We ran DFT (PBEsol) on Al3P2Sb (P3m1, #156) (remark: without LO-TO splitting) and found that its highest zone-center phonon frequency is 429 cm-1. We ran PET-OMAD-S (machine-learned potential) on rock-salt ZnO (Fm-3m) (at 6 GPa) and found that its bulk modulus is 221 GPa. In experiments on ZnO (Fm-3m), the bulk modulus is 194 GPa (powder, 300 K, high-pressure X-ray diffraction). We ran DFT (PBE) on rock-salt CaSe (Fm-3m) and found that its calculated band gap is 2.3 eV. In experiments on it, the band gap is 3.85 eV (NaCl structure, 2 K, indirect, X-Gamma). When TaSiB2 (R-3m, #166) (fixed TaSiC2 cell) is calculated with DFT (PBEsol) (remark: without LO-TO splitting), the highest zone-center phonon frequency is 731 cm-1. We ran PET-OMat-S (machine-learned potential) on ordered In0.5Al0.5P (P-4m2, #115) (-1.6% uniaxial strain parallel to [110]) and found that its energy relative to the unstrained cell is 1.197 meV/atom and its uniaxial stress, positive in tension is -1.032 GPa. When hexagonal TaB2 (under uniaxial strain of -3.6% in the [11-20] direction, other dimensions fixed) is calculated with r2SCAN meta-GGA, the density of states within about 0.2 eV of the Fermi level is 0.313 states/eV per atom, the mean Fermi velocity is 9.231 10⁵ m/s, the Drude plasma energy (mean over directions) is 9.586 eV, the resistivity times mean free path, ρλ (mean over directions) is 5.647 10⁻¹⁶ Ω m², the energy relative to the unstrained cell is 25.09 meV/atom and the uniaxial stress, positive in tension is -25.67 GPa. When TiNbN (P3m1) is calculated with PET-OMat-S (machine-learned potential), the formation energy is -1.1 eV/atom. We ran DFT (PBEsol) on L12 Al3Sc (Pm-3m, #221) (-4.5% biaxial (110) strain at constant perpendicular cell length) and found that its mean distance to the nearest neighbour is 2.750 Å, its shortest distance from Al to its first shell of neighbours is 2.750 Å and its longest distance from Al to its first shell of neighbours is 2.879 Å. When CoTi3 (P4/mmm) is calculated with EAM (force field), the bulk modulus is 117 GPa. When TaWC2 (Imm2, #44) is calculated with DFT (PBEsol), the density of states within about 0.2 eV of the Fermi level is 0.570 states/eV per atom, the mean Fermi velocity is 3.370 10⁵ m/s, the Drude plasma energy (mean over directions) is 4.491 eV and the resistivity times mean free path, ρλ (mean over directions) is 9.857 10⁻¹⁶ Ω m². When CuAu-ordered Ga0.5Al0.5N (biaxially strained by -0.5% in the (001) plane) is calculated with DFT (PBEsol), the lattice constant a is 3.127 Å, the lattice constant c is 4.450 Å, the density is 4.758 g/cm³, the mean distance to the nearest neighbour is 1.906 Å, the shortest distance from Ga to its first shell of neighbours is 1.946 Å and the longest distance from Ga to its first shell of neighbours is 1.946 Å. When AlGa2BN4 (P-42m, #111) (biaxially strained by +0.75% in the (001) plane) is calculated with DFT (PBEsol), the shear modulus (Hill average) is 138.8 GPa, the Young's modulus (Hill average) is 344.0 GPa, the elastic constant C11 is 355.6 GPa, the elastic constant C12 is 146.7 GPa and the elastic constant C13 is 164.0 GPa. When ordered Cd0.5Zn0.5S (P-4m2, #115) (under 0.5 GPa) is calculated with DFT (PBEsol), the volume is 22 Å³/atom. When cubic NiP2 (Pa-3) is calculated with DFT (PBEsol), the longitudinal speed of sound in a polycrystal is 7.709 km/s, the transverse speed of sound in a polycrystal is 4.499 km/s and the elastic Debye temperature is 630.1 K. When AlGa2InAs4 (I-42m, #121) is calculated with PET-OMat-S (machine-learned potential), the volume is 25 Å³/atom. When CaRh2P2 (I4/mmm) is calculated with DFT (PBEsol), the volume is 15 Å³/atom. We ran PBE0 on ordered Hg0.5Zn0.5Te (P-4m2, #115) and found that its calculated band gap is 1.6 eV. When GaPdLi2 (F-43m, #216) is calculated with LAK, the calculated band gap is 0.0 eV. When hcp Mg (P63/mmc, #194) is calculated with r2SCAN meta-GGA, the bulk modulus is 40 GPa. In the lab, it shows a bulk modulus of 35.6 GPa (isothermal). We ran DFT (PBEsol) on ordered Sn0.5Ge0.25Si0.25 (P-4m2, #115) (+2% uniaxial strain parallel to [001]) and found that its volume is 28 Å³/atom. We ran DFT (PBE) on Al5RhMo2 (P4/mmm, #123) and found that its volume is 15 Å³/atom. When ZnBeS2 (P-4m2, #115) (-3.6% uniaxial strain parallel to [001]) is calculated with LDA (VWN), the mean electron effective mass is 0.53 m_e. We ran DFT (PBEsol) on SnAgCu2 (P-6m2, #187) and found that its density of states within about 0.2 eV of the Fermi level is 0.431 states/eV per atom, its mean Fermi velocity is 8.840 10⁵ m/s, its elastic constant C11 is 101.1 GPa, its elastic constant C12 is 110.5 GPa, its elastic constant C13 is 76.50 GPa and its elastic constant C33 is 151.0 GPa. When NiAs-type MgSe (P63/mmc, #194) is calculated with DFT (PBEsol), the calculated band gap is 2.4 eV. In the lab, MgSe (zincblende, F-43m) shows a band gap of 4.0 eV. When TiAlCN (R3m, #160) is calculated with DFT (PBEsol), the volume is 9 Å³/atom. We ran DFT (PBEsol) on GaSrGeH (P3m1, #156) (biaxially strained by +1.5% in the (0001) plane) and found that its elastic Debye temperature is 345.6 K. We ran r2SCAN meta-GGA on L12 CuPt3 (Pm-3m, #221) and found that its electron-phonon coupling constant λ is 0.342 and its electrons' mean free path at 300 K is 10.53 nm. We ran HSE06@PBE on YLuP2O8 (I-4m2) and found that its calculated band gap is 8.0 eV. We ran mBJ on rock-salt NaF (Fm-3m, #225) and found that its calculated smallest direct gap is 11.07 eV. Measurements on it find a band gap of 11.6 eV (NaCl structure). When Mg4CaSrSb4 (C2/m, #12) is calculated with WC (remark: doubtful: it includes the strain energy of another functional's geometry), the energy of mixing from CaMg2Sb2 and SrMg2Sb2 in the P-3m1 structure is 3.818 meV/atom. When wurtzite AlN (P63mc, #186) is calculated with PBEsol+D3(BJ), the hole mass (harmonic mean over directions) is 0.661 m_e. When ordered In0.5Al0.5N (P3m1, #156) is calculated with DFT (PBEsol), the hole mass (harmonic mean over directions) is 0.404 m_e, the shear modulus (Hill average) is 75.77 GPa, the Young's modulus (Hill average) is 196.6 GPa, the elastic constant C11 is 262.9 GPa and the elastic constant C12 is 108.8 GPa.